Calculated properties

| compound | symmetry | system | functional | result | measured |
|---|---|---|---|---|---|
| GeSiCSn | Cm, no. 8 | at p = 10 GPa | r2SCAN | lattice constant a 12.74 Å; lattice constant b 3.042 Å; lattice constant c 6.904 Å; density 5.876 g/cm³; mean distance to the nearest neighbour 2.049 Å; shortest distance from Ge to its first shell of neighbours 2.337 Å | - |
| NiAsP4 | Pna21, no. 33 | - | PBE | lattice constant a 9.926 Å; lattice constant b 6.091 Å; lattice constant c 6.789 Å | - |
| Zn3S2Se | Cm, no. 8 | - | r2SCAN | lattice constant a 14.37 Å; lattice constant b 3.870 Å; lattice constant c 9.232 Å; density 4.559 g/cm³; mean distance to the nearest neighbour 2.351 Å; β of the conventional cell 105.7 ° | - |
| L10 FePd | - | NSP calculation | PBEsol | lattice constant a 2.603 Å; lattice constant c 3.627 Å; density 10.96 g/cm³; mean distance to the nearest neighbour 2.584 Å | FePd (L1_0, P4/mmm): a = 2.73, c = 3.73 Å (small primitive tetragonal cell) |
| Na4Cr3CoO8 | P2/m, no. 10 | - | PBE+U | lattice constant a 5.202 Å; lattice constant b 5.998 Å; lattice constant c 5.634 Å; β of the conventional cell 107.9 ° | - |
| Zr3Nb3C2N4 | P4mm, no. 99 | - | PBE | lattice constant a 3.198 Å; lattice constant c 13.65 Å; density 7.518 g/cm³; mean distance to the nearest neighbour 2.229 Å; shortest distance from Zr to its first shell of neighbours 2.249 Å; longest distance from Zr to its first shell of neighbours 2.351 Å | - |
| K4As3 | Cmcm | - | PBE | lattice constant a 5.123 Å; lattice constant b 11.78 Å; lattice constant c 15.81 Å; density 2.654 g/cm³; mean distance to the nearest neighbour 3.013 Å | - |
| W5Ge3 | P63/mcm, no. 193 | - | PBEsol | lattice constant a 7.365 Å; lattice constant c 5.144 Å; density 15.63 g/cm³; mean distance to the nearest neighbour 2.549 Å; shortest distance from W to its first shell of neighbours 2.542 Å; longest distance from W to its first shell of neighbours 3.202 Å | - |
| Cd2SbBr | P3m1, no. 156 | at p = 4 GPa | PBE+D3(BJ) | lattice constant a 4.707 Å; lattice constant c 17.10 Å; density 6.476 g/cm³; mean distance to the nearest neighbour 2.780 Å; shortest distance from Br to its first shell of neighbours 2.718 Å; longest distance from Br to its first shell of neighbours 2.974 Å | - |
| Bi2SbTe3 | P3m1, no. 156 | biaxial ε∥ = +1%, (0001) plane | PBE+D3(BJ) | lattice constant a 4.423 Å; lattice constant c 23.40 Å; density 7.727 g/cm³; mean distance to the nearest neighbour 3.084 Å; shortest distance from Bi to its first shell of neighbours 3.066 Å; longest distance from Bi to its first shell of neighbours 3.472 Å | - |
| Rb2AuGaCl6 | Fm-3m, no. 225 | - | PBEsol | lattice constant a 10.05 Å; density 4.257 g/cm³; mean distance to the nearest neighbour 2.651 Å | - |
| CoCuC2 | Amm2, no. 38 | - | PBE | lattice constant a 2.503 Å; lattice constant b 3.902 Å; lattice constant c 7.130 Å; density 6.988 g/cm³; mean distance to the nearest neighbour 1.715 Å; shortest distance from C to its first shell of neighbours 1.459 Å | - |
| antiperovskite Ti3AlN | - | - | PBE | lattice constant a 4.128 Å; density 4.358 g/cm³; mean distance to the nearest neighbour 2.235 Å; shortest distance from Al to its first shell of neighbours 2.919 Å; longest distance from Al to its first shell of neighbours 2.919 Å | a = 4.112 Å (powder) |
| PbSnSTe | C2/m, no. 12 | under uniaxial strain of +1% in the [010] direction | PBE | lattice constant a 14.46 Å; lattice constant b 4.435 Å; lattice constant c 7.592 Å; density 6.724 g/cm³; mean distance to the nearest neighbour 3.014 Å; shortest distance from Sn to its first shell of neighbours 2.897 Å | - |
| CoNiGeSi | Pmm2 | +2.4% biaxial strain in the (010) plane | PBEsol | lattice constant a 3.040 Å; lattice constant b 3.227 Å; lattice constant c 4.868 Å; density 7.592 g/cm³; mean distance to the nearest neighbour 2.372 Å; shortest distance from Ni to its first shell of neighbours 2.361 Å | - |
| HfZr2O6 | C2, no. 5 | under uniaxial strain of -2.4% in the [100] direction | PBEsol | lattice constant a 10.41 Å; lattice constant b 6.234 Å; lattice constant c 6.847 Å; density 3.415 g/cm³; mean distance to the nearest neighbour 1.943 Å; shortest distance from O to its first shell of neighbours 1.934 Å | - |
| gamma′-Fe4C | Pm-3m | no spin | PBE | lattice constant a 3.681 Å; density 7.836 g/cm³; mean distance to the nearest neighbour 1.993 Å | - |
| Mo2Sn3S10 | C2/m, no. 12 | under uniaxial strain of -1.2% in the [010] direction | rev-vdW-DF2 | lattice constant a 22.21 Å; lattice constant b 3.436 Å; lattice constant c 8.495 Å; density 4.556 g/cm³; mean distance to the nearest neighbour 2.501 Å; shortest distance from Sn to its first shell of neighbours 2.536 Å | - |
| ZrGeO4 | I-4m2, no. 119 | - | r2SCAN | lattice constant a 3.824 Å; lattice constant c 10.21 Å; density 5.068 g/cm³; mean distance to the nearest neighbour 1.927 Å; shortest distance from O to its first shell of neighbours 1.879 Å; longest distance from O to its first shell of neighbours 2.438 Å | - |
| CoGe2 | Cmce, no. 64 | biaxial ε∥ = +0.5%, (001) plane | PBEsol | lattice constant a 10.82 Å; lattice constant b 5.615 Å; lattice constant c 5.570 Å; density 8.013 g/cm³; mean distance to the nearest neighbour 2.446 Å; shortest distance from Co to its first shell of neighbours 2.443 Å | unstrained CoGe2 (face-centered orthorhombic): density 7.5 g/cm³ |
| ordered Zr0.25Ti0.75Si | Pm, no. 6 | - | PBE | lattice constant a 5.099 Å; lattice constant b 3.687 Å; lattice constant c 6.674 Å; density 4.595 g/cm³; mean distance to the nearest neighbour 2.518 Å; β of the conventional cell 90.61 ° | - |
| YCrSeO6 | P-31c, no. 163 | - | PBE+U | lattice constant a 5.039 Å; lattice constant c 9.701 Å | - |
| stannite-type Cu2HgGeS4 | - | biaxial ε∥ = -1%, (001) plane | r2SCAN | lattice constant a 5.454 Å; lattice constant c 10.63 Å; density 5.551 g/cm³; mean distance to the nearest neighbour 2.300 Å; shortest distance from Ge to its first shell of neighbours 2.251 Å; longest distance from Ge to its first shell of neighbours 2.251 Å | unstrained Cu2HgGeS4 (I-42m): a = 5.487, c = 10.542 Å (diffraction); unstrained Cu2HgGeS4 (tetragonal, low-temperature modification, I-42m): density 5.5339 g/cm³ (X-ray density) |
| Ba2ZrTiO6 | Amm2 | -0.5% uniaxial strain along [100] | PBE | lattice constant a 8.127 Å; lattice constant b 5.942 Å; lattice constant c 5.989 Å; density 5.853 g/cm³; mean distance to the nearest neighbour 2.141 Å; shortest distance from Ti to its first shell of neighbours 1.841 Å | - |
| CrMnO4 | Cmmm, no. 65 | - | PBEsol | lattice constant a 6.207 Å; lattice constant b 6.215 Å; lattice constant c 2.852 Å; density 5.160 g/cm³; mean distance to the nearest neighbour 1.875 Å; shortest distance from O to its first shell of neighbours 1.874 Å | - |
| YLuTa2O8 | C2, no. 5 | - | PBE | lattice constant a 6.983 Å; lattice constant b 10.98 Å; lattice constant c 5.072 Å; density 8.505 g/cm³; mean distance to the nearest neighbour 1.972 Å; β of the conventional cell 130.8 ° | - |
| ordered Cd0.5Zn0.5S | P3m1, no. 156 | biaxial ε∥ = +2%, (0001) plane | PBEsol | lattice constant a 4.016 Å; lattice constant c 6.435 Å; density 4.469 g/cm³; mean distance to the nearest neighbour 2.388 Å; shortest distance from Zn to its first shell of neighbours 2.322 Å; longest distance from Zn to its first shell of neighbours 2.410 Å | - |
| CrMn2GaN | P4/mmm, no. 123 | biaxial ε∥ = -3%, (001) plane | LDA | lattice constant a 3.603 Å; lattice constant c 7.523 Å; density 8.353 g/cm³; mean distance to the nearest neighbour 1.964 Å; shortest distance from Cr to its first shell of neighbours 1.801 Å; longest distance from Cr to its first shell of neighbours 1.801 Å | - |
| Pt2Ru3 | I4/mmm, no. 139 | - | PBE | lattice constant a 2.719 Å; lattice constant c 19.61 Å; density 15.88 g/cm³; mean distance to the nearest neighbour 2.697 Å; shortest distance from Pt to its first shell of neighbours 2.719 Å; longest distance from Pt to its first shell of neighbours 2.883 Å | - |
| Ta3VO10 | Pm, no. 6 | - | PBE | lattice constant a 3.929 Å; lattice constant b 3.817 Å; lattice constant c 12.82 Å; density 6.509 g/cm³; mean distance to the nearest neighbour 1.857 Å; β of the conventional cell 90.08 ° | - |
| Pt2CuAl | P4/mmm, no. 123 | under uniaxial strain of +1.5% in the [110] direction | LDA | lattice constant a 3.954 Å; lattice constant c 3.439 Å; density 14.84 g/cm³; mean distance to the nearest neighbour 2.620 Å; shortest distance from Pt to its first shell of neighbours 2.620 Å; longest distance from Pt to its first shell of neighbours 2.817 Å | - |
| SnGeO4 | Cmmm | -0.75% uniaxial strain along [010] | PBE | lattice constant a 6.519 Å; lattice constant b 6.595 Å; lattice constant c 3.094 Å; density 6.374 g/cm³; mean distance to the nearest neighbour 1.949 Å; shortest distance from O to its first shell of neighbours 1.906 Å | - |